Within DFT (PBE), the (11-20) face of EuAl<sub>2</sub>Si<sub>2</sub> (P-3m1, no. 164) (slab thickness = 8.4 Å) is found to have a highest spin moment of any atom of 6.610 μ_B.
Within DFT (PBEsol), the (001) face of elemental iron (Fm-3m, no. 225) (slab thickness = 3.4 Å) (remark: doubtful) is found to have a highest spin moment of any atom of 2.593 μ_B.
Within HSE03, europous fluoride (Fm-3m, no. 225) is found to have a highest spin moment of any atom of 6.734 μ_B.
MnSbSe<sub>2</sub>I (C2/m, no. 12) was studied in mBJ, where its highest spin moment of any atom equals 4.297 μ_B.
The (11-20) surface of MgNiO2 (R-3m) (4.5 Å film) was studied in DFT (PBE), where its highest spin moment of any atom equals 1.220 μ_B.
Within DFT (PBE), the (11-20) face of europium digermanide (P6/mmm, no. 191) (slab thickness = 4.4 Å) is found to have a highest spin moment of any atom of 6.552 μ_B.
Within DFT (PBEsol), Nb<sub>2</sub>ZrTiO<sub>8</sub> (I4/mmm, no. 139) is found to have a highest spin moment of any atom of 0.443 μ_B.
Within DFT (PBE), the (11-20) face of silver chromium disulfide (R3m, no. 160) (slab thickness = 3.5 Å) is found to have a highest spin moment of any atom of 2.867 μ_B.
Within rev-vdW-DF2, an atomically thin sheet of ordered CrSe<sub>0.5</sub>Te<sub>0.5</sub> (P4mm, no. 99) (number of layers: 2) is found to have a highest spin moment of any atom of 0.373 μ_B.
Within hybrid DFT (HSE06), W<sub>2</sub>MoCrN<sub>4</sub> (Cm, no. 8) is found to have a highest spin moment of any atom of 2.513 μ_B.
A neutral Hf vacancy (V<sub>Hf</sub>) in ordered Hf<sub>0.5</sub>Ti<sub>0.5</sub>O<sub>2</sub> (P2<sub>1</sub>, no. 4) (24-site supercell) was studied in DFT (PBEsol) (remark: doubtful), where its highest spin moment of any atom equals 0.722 μ_B.
A neutral O vacancy (Vac<sub>O</sub>) (1-fold site) in tetragonal perovskite PbVO<sub>3</sub> (30-site supercell) was studied in DFT (PBEsol) (remark: doubtful), where its highest spin moment of any atom equals 1.648 μ_B.
Within PW91+U, Ba<sub>2</sub>MnO<sub>3</sub> (C2/c, no. 15) (remark: not the ground state) is found to have a highest spin moment of any atom of 4.456 μ_B.
Within PBE+D3(BJ), MnZnPCl (R3m, no. 160) (remark: not the ground state) is found to have a highest spin moment of any atom of 4.136 μ_B.
A substitutional Fe impurity at the Sn site (Fe<sub>Sn</sub>) (site 1 of 2) in Ba<sub>2</sub>SrSn<sub>3</sub>O<sub>9</sub> (P4/mmm, no. 123) (1-in-6 replacement) was studied in DFT (PBEsol), where its highest spin moment of any atom equals 3.172 μ_B.
A substitutional Al impurity at the Ge site (Al<sub>Ge</sub>) in Ge<sub>3</sub>Hf<sub>3</sub>N<sub>8</sub> (P-6, no. 174) (1-in-6 replacement) was studied in DFT (PBE), where its highest spin moment of any atom equals 0.145 μ_B.
A neutral C vacancy in CaCN2 (C2/m) (under -0.5% of biaxial strain in the (0001) plane, 32-atom cell) was studied in DFT (PBEsol), where its highest spin moment of any atom equals 0.489 μ_B.
Within DFT (PBE), the (110) surface of NbMnN (I41md) (6.0 Å film) (remark: doubtful) is found to have a highest spin moment of any atom of 2.163 μ_B.
Ti<sub>3</sub>VO<sub>8</sub> (Cm, no. 8) was studied in hybrid DFT (HSE06), where its highest spin moment of any atom equals 0.750 μ_B.
MnAlO<sub>3</sub> (P-1, no. 2) was studied in DFT (r2SCAN), where its highest spin moment of any atom equals 3.190 μ_B.
Within DFT (PBEsol), a neutral vanadium-on-Mg antisite defect in NaMgVO<sub>4</sub> (Cmcm, no. 63) (28-site supercell) (remark: doubtful) is found to have a highest spin moment of any atom of 1.459 μ_B.
A neutral Nb interstitial in Ta3NbO10 (Pm) (28-atom cell) was studied in DFT (r2SCAN), where its highest spin moment of any atom equals 0.132 μ_B.
Experimentally, MnCr2S4 (Fd-3m) has an ordered moment of 4.7 μB (powder, for Mn, 4.2 K, neutron diffraction). Within DFT (PBEsol), manganese thiochromite (I4<sub>1</sub>/amd, no. 141) is found to have a highest spin moment of any atom of 3.878 μ_B.
Within DFT (r2SCAN), SrPbNiWO<sub>6</sub> (F-43m, no. 216) is found to have a highest spin moment of any atom of 1.694 μ_B.